Computed values

Formula & Space group & Case & Theory & Remark & Result & experiment \\
\hline
monoclinic SiC & #8 & - & DFT-PBEsol & - & cell volume per atom 11.1 A^3/atom & SiC (R3m): volume 10.35 Å³/atom (diffraction) \\
cubic SrRuO$_{3}$ & #221 & - & WC & doubtful & total magnetic moment per atom 0.32 μ_B/atom & SrRuO3 (Pnma): saturation moment per atom 0.32 μB \\
ferroelectric LiTaO3 & R3c & - & DFT-PBE & doubtful & direction-averaged hole mass m$_{h}$ (harmonic mean) 1.949 m_e & - \\
tetragonal Si$_{3}$GeSn$_{2}$ & #119 & applied [001]–[110] shear of +4.5% & GFN1-xTB (tight binding) & - & E$_{strained}$ − E$_{unstrained}$ 5.285 meV/atom; shear stress component 1.443 GPa & - \\
rhombohedral ordered In$_{0.75}$Ga$_{0.25}$As & #160 & (0001) in-plane biaxial strain of +1.6%, no out-of-plane cell relaxation & DFT-HSE06 & - & theoretical band gap 0.22 eV & unstrained In0.75Ga0.25As (alloy, F-43m): band gap 0.57 eV (13 K, photoluminescence) \\
tetragonal CoAgAl$_{2}$ & #123 & under uniaxial strain of -1% in the [001] direction & MACE-MPA-0 (machine-learned potential) & - & cell volume per atom 13.8 A^3/atom & - \\
orthorhombic Ba$_{2}$CdGeO$_{5}$ & #25 & - & MACE-MPA-0 (machine-learned potential) & without LO-TO splitting & highest-frequency Γ mode without LO–TO splitting 743 1/cm & - \\
orthorhombic CuGaAsCl & #24 & at 8 gigapascals & MS2 & - & direction-averaged hole mass m$_{h}$ (harmonic mean) 0.420 m_e & - \\
rocksalt LaS & #225 & - & DFT-PBE & - & bulk elastic modulus 80 GPa & bulk modulus 89 GPa (powder, synchrotron X-ray diffraction in a diamond anvil cell) \\
AlB5N6 & P-62m & -4.5% uniaxial strain along [1-100], other dimensions held & PBE+D3(BJ) & - & mean nearest-neighbour (NN) spacing 1.445 Å; shortest B nearest-neighbour distance 1.371 Å; maximum first-shell B–neighbour separation r$_{max}$ 1.500 Å & - \\
hexagonal ordered Ge$_{1.5}$Si$_{1.5}$N$_{4}$ & #174 & - & rev-vdW-DF2 & - & CBM effective mass 0.36 m_e & - \\
Li2PdAu & Fm-3m & - & DFT (LDA) & - & D$_{calc}$ 10.36 g/cc; mean nearest-neighbour (NN) spacing 2.547 Å; cell parameter a 5.881 Å; mean distance between the gold site and the 8 closest atoms 2.547 Å & - \\
HfSiO4 & F-43m & - & DFT-PBE & - & cell volume per atom 23.5 A^3/atom & HfSiO4 (I41/amd): volume 10.73 Å³/atom (diffraction) \\
tetragonal Sr$_{2}$ZrSnO$_{6}$ & #123 & - & DFT-PBE & - & theoretical min. direct gap 2.838 eV & - \\
orthorhombic Co$_{3}$Cu & #65 & - & EAM (force field) & - & bulk elastic modulus 167 GPa & - \\
CdPbSi2O7 & C2 & - & DFT-r2SCAN & - & CBM effective mass 0.39 m_e & - \\
Fe3Co3S8 & R-3m & - & SevenNet-0 (machine-learned potential) & - & cell volume per atom 14.8 A^3/atom & - \\
HfZrCo6B & P4mm & -1.2% biaxial strain in the (100) plane & DFT-PBE & - & total magnetic moment per atom 0.30 μ_B/atom & - \\
MgCdCu2O4 & Pm & - & PET-OMat-S (machine-learned potential) & - & lowest optical phonon frequency at Γ (imaginary shown as negative) 55.41 1/cm & - \\
Pb2SnTiO6 & Pmm2 & - & DFT-r2SCAN & - & CBM effective mass 0.65 m_e & - \\
monoclinic Zn$_{3}$Al$_{2}$SnO$_{8}$ & #8 & - & DFT-PBEsol & doubtful & direction-averaged hole mass m$_{h}$ (harmonic mean) 1.891 m_e & - \\
cubic Sn$_{3}$N$_{4}$ & #220 & - & r2SCAN+rVV10 & doubtful & direction-averaged hole mass m$_{h}$ (harmonic mean) 1.023 m_e & - \\
tetragonal PdHgPb$_{4}$ & #97 & under uniaxial strain of +1% in the [001] direction & DFT-r2SCAN & - & cell parameter a 7.406 Å; lattice parameter c 5.783 Å; D$_{calc}$ 11.89 g/cc; mean nearest-neighbour (NN) spacing 3.055 Å; shortest Pd nearest-neighbour distance 2.891 Å; maximum first-shell Pd–neighbour separation r$_{max}$ 3.137 Å & - \\
orthorhombic TiTaNbRu$_{3}$ & #38 & (010) in-plane biaxial strain of -3.6%, no out-of-plane cell relaxation & DFT-PBEsol & - & theoretical band gap 0.00 eV & - \\